DFT results

formula  space group  system  experiment  theory  remark  result
MgLa2O4  I4/mmm  -  -  r2SCAN+D4  -  reciprocal of the direction-averaged inverse hole effective mass 1.766 m_e
RbBiTe2  No. 194  -  -  GGA-PBE  -  c13 15.57 GPa; c33 41.88 GPa; c44 14.95 GPa; Poisson's ratio (Voigt–Reuss–Hill average) 0.261; longitudinal wave velocity of the polycrystalline aggregate 2.753 km s⁻¹; polycrystalline shear wave velocity 1.567 km s⁻¹
Pt2Co2GeSi3  No. 6  -  -  PET-OMat-S (machine-learned potential)  -  lowest optical phonon frequency at Γ (imaginary shown as negative) 84.90 cm^-1
Ag2TaNbO6  No. 146  -1.5% biaxial strain in the (0001) plane  -  GGA-PBEsol  -  calculated E_gap 1.56 eV
Ca2BiTaO6  No. 123  on the lattice of Sr2BiTaO6  -  GGA-PBE  -  mean nearest-neighbor separation 2.243 Å; mean Ca-site bond distance (CN = 12) 3.029 Å
Mn2IrPd  No. 12  -  -  TPSS  -  density of states within about 0.4 eV of the Fermi energy 0.909 states/eV per atom; largest atomic spin magnetic moment 3.223 Bohr magnetons
InGaZnO4  R3m  -1% uniaxial strain along [0001]  -  GGA-PBEsol  doubtful  reciprocal of the direction-averaged inverse hole effective mass 1.024 m_e
Y2InN3  No. 164  -  -  TPSS  doubtful  reciprocal of the direction-averaged inverse hole effective mass 0.563 m_e
ordered In0.75Ga0.25N  No. 156  +3.6% biaxial strain in the (10-10) plane, other dimensions held  -  CHGNet 0.3.0 (machine-learned potential)  -  E_strain 28.72 meV per atom; ⟨σ∥⟩ (tension positive) 7.729 GPa
Ag2Bi  No. 166  -  -  RPBE  -  ρλ figure of merit for basal-plane transport 10.99 10⁻¹⁶ Ω m²; ρλ along the c-axis 14.07 10⁻¹⁶ Ω m²
chalcopyrite copper gallium selenide  No. 122  +1.5% biaxial strain in the (001) plane  -  PET-OMAD-S+D3(BJ) (machine-learned potential)  -  lowest optical phonon frequency at Γ (imaginary shown as negative) 55.06 cm^-1
ordered InAs0.5P0.5  No. 115  -1.2% biaxial strain in the (001) plane  -  GGA-PBEsol  -  V/N 26.4 A^3/atom
Ga3NO3  No. 166  +2% uniaxial strain along [11-20]  -  LDA  -  calculated lowest direct bandgap 1.442 eV
TaWCrC  P-6m2  -  -  GGA-PBE  -  V/N 13.1 A^3/atom
In2AlAs3  No. 6  -1.2% uniaxial strain along [100]  -  MACE-MPA-0 (machine-learned potential)  -  E_strain 0.799 meV per atom; axial stress under uniaxial loading (tensile positive) -0.777 GPa
CsKPdBr4  Pmmm  -  -  GGA-PBE  -  formation energy -1.29 eV/atom
TaMo3Te8  No. 187  -  -  rev-vdW-DF2  -  formation energy -0.26 eV/atom
SrHg2  P6/mmm  -  volume 27.13 Å³/atom (diffraction)  GGA-PBEsol  -  V/N 27.8 A^3/atom
Zn4Se3S  Pm-3m  -  -  optB88-vdW  -  bulk modulus B0 75 GPa
cubic Ca3AsN  -  -  Ca3AsN (Pnma): volume 21.45 Å³/atom (diffraction)  SevenNet-l3i5 (machine-learned potential)  -  V/N 21.7 A^3/atom
L12 PtNi3  -  -  saturation moment per atom 0.38 μB (Cu3Au type (L1_2), ordered, annealed, ordered; extrapolated to 0 K)  LDA (VWN)  -  magnetic moment per atom 0.58 μ_B/atom
Tb3MnNiB6  No. 176  -  -  GGA-PBE  -  V/N 14.2 A^3/atom
ordered Mg0.25Zn0.75O  No. 156  +1.6% biaxial strain in the (0001) plane, other dimensions held  -  PET-OMat-S (machine-learned potential)  -  E_strain 5.591 meV per atom; ⟨σ∥⟩ (tension positive) 4.409 GPa
W3ReS4Se4  P3m1  -2% biaxial strain in the (0001) plane  -  PBE+D3(BJ)  -  V/N 17.9 A^3/atom
MgCd2ZnS4  No. 156  -  -  GGA-PBEsol  -  Debye temperature (elastic) 259.1 K
Zr3Si3N8  No. 146  -  -  revPBE  doubtful: it includes the strain energy of another functional's geometry  formation energy -0.90 eV/atom
In2ScBN4  No. 8  -  -  GGA-PBEsol  -  V/N 12.5 A^3/atom
PtPd3Ge4  No. 6  -1% biaxial strain in the (001) plane  -  GGA-PBE  -  V/N 16.8 A^3/atom
V2WMoS8  No. 187  -2% uniaxial strain along [1-100]  -  PBE+D3(BJ)  -  V/N 16.7 A^3/atom
MgSnS3  P1  -  -  GGA-PBEsol  doubtful: it relaxed to a cell whose proportions differ from the given one's by over 8%  reciprocal of the direction-averaged inverse hole effective mass 0.892 m_e
ScMnCo  No. 74  -  -  LDA  not the ground state  density of states within about 0.2 eV of the Fermi energy 1.093 states/eV per atom; near-EF spin polarization 12.29 %; largest atomic spin magnetic moment 0.618 Bohr magnetons
CdInGaSe4  I-4  -1.5% biaxial strain in the (110) plane  -  r²SCAN  -  unit-cell parameter c 11.24 Å; density 5.410 g/cc; mean nearest-neighbor separation 2.476 Å; d_min(Se–first shell) 2.412 Å; largest Se–ligand distance in the first coordination shell 2.665 Å; relative change in the (110) interplanar spacing 0.911 %